Calculated properties

Compound & Space group & Case & expt. & Method & Remark & Result \\
\hline
Ge2SSeSn2Te2 & Pm & - & - & HSEsol & - & computed band gap 0.74 eV \\
Al2CaHfO6 & R32 & - & - & vdW-DF-C09 & doubtful: it includes the strain energy of another functional's geometry & formation energy -3.47 eV per atom \\
GaInSeTe & Cm & (100) in-plane biaxial strain of -1% & - & DFT (PBEsol) & - & longest distance from Ga to its first shell of neighbours 2.977 Å; strain normal to the (100) plane 0.769 % \\
Ga2Y & P6/mmm & - & volume 21.10 Å³/atom (diffraction) & r2SCAN meta-GGA & - & volume 20.8 Å³ per atom \\
AsGaInN & Cm & - & - & DFT (PBEsol) & - & density of states within about 0.4 eV of the Fermi level 0.143 states/eV per atom \\
InGaN2 & R3m & - & - & TPSS & - & volume 13.8 Å³ per atom \\
La & Im-3m & - & - & WC & - & density of states within about 0.2 eV of the Fermi level 2.785 states/eV per atom; mean Fermi velocity 3.194 10⁵ m/s \\
B2 NiMn & Pm-3m & - & - & DFT (PBE) & - & density of states within about 0.4 eV of the Fermi level 0.895 states/eV per atom; largest spin moment on one atom 3.145 μB \\
Mo3ReS8 & Imm2 & -0.75% [100] uniaxial strain & - & GFN1-xTB (tight binding) & doubtful: it relaxed to a cell whose proportions differ from the given one's by over 8% & density of states within about 0.4 eV of the Fermi level 0.232 states/eV per atom; energy relative to the unstrained cell 0.315 meV/atom; uniaxial stress, positive in tension -0.823 GPa \\
Fe2Pd & P-3m1 & - & - & DFT (PBEsol) & - & density of states within about 0.2 eV of the Fermi level 1.085 states/eV per atom; mean Fermi velocity 2.701 10⁵ m/s; spin polarisation near the Fermi level -72.78 %; largest spin moment on one atom 2.723 μB \\
GeS5Se5Sn4 & P3m1 & - & - & PET-OMat-S+D3(BJ) (machine-learned potential) & - & bulk modulus 36 GPa \\
Pb3Pd2 & P-3m1 & - & - & DFT (PBEsol) & - & lowest optical phonon at the zone centre (negative if imaginary) 55.09 cm⁻¹ \\
AlAs2B & Cm & - & - & PET-OMAD-S (machine-learned potential) & - & volume 17.9 Å³ per atom \\
zinc-blende ZnS & F-43m & - & - & DFT (PBEsol) & - & energy relative to the R3m structure -0.78 meV/atom \\
rutile-type BeF2 & P42/mnm & - & BeF2 (amorphous, vitreous): density 2 g/cm³ & DFT (PBEsol) & - & density 3.462 g/cm³; mean distance to the nearest neighbour 1.712 Å; lattice constant a 4.201 Å; lattice constant c 2.556 Å; shortest distance from Be to another atom 1.712 Å \\
O2Zr & Fm-3m & using the CeO2 cell parameters & unstrained O2Zr (cubic, Fm-3m): Young's modulus 210 GPa, C11 410 GPa (single crystal), C12 110 GPa (single crystal, Y2O3-stabilised, 4-20 wt% Y2O3); unstrained O2Zr (phase not stated): shear modulus 95 GPa (ceramic, 298 K, dense, CaO-stabilised) & r2SCAN+rVV10 & - & hole mass (harmonic mean over directions) 0.736 m_e; shear modulus (Hill average) 53.34 GPa; Young's modulus (Hill average) 136.3 GPa; elastic constant C11 333.8 GPa; elastic constant C12 -13.30 GPa \\
Al5N2P3 & R3m & - & - & DFT (PBE) & - & formation energy -0.61 eV per atom \\
CdMgS4Sn2 & Cmmm & under an applied pressure of 8 GPa & - & r2SCAN meta-GGA & - & longest distance from Sn to its first shell of neighbours 2.705 Å; change in volume -9.463 % \\
Mn2Nb2O9Sr & Cmc21 & - & - & r2SCAN meta-GGA & - & largest spin moment on one atom 3.800 μB \\
SrBiO2Cl & Cmcm & - & - & DFT (PBEsol) & - & volume 19.6 Å³ per atom \\
AlBN2 & P3m1 & +1.2% [0001] uniaxial strain & - & DFT (PBEsol) & - & static dielectric constant 10.3 \\
Br4Sn & P21/c & +1.5% shear deformation between [010] and [001] & - & r2SCAN+D3(BJ) & doubtful & hole mass (harmonic mean over directions) 1.439 m_e \\
ZrNbN2 & P4/mmm & +0.5% biaxial strain in the (001) plane & - & DFT (PBE) & - & density of states within about 0.2 eV of the Fermi level 0.463 states/eV per atom; energy relative to the unstrained cell 1.023 meV/atom; mean in-plane stress, positive in tension 2.981 GPa \\
orthorhombic InS & - & - & - & PET-OMAD-S (machine-learned potential) & - & bulk modulus 32 GPa \\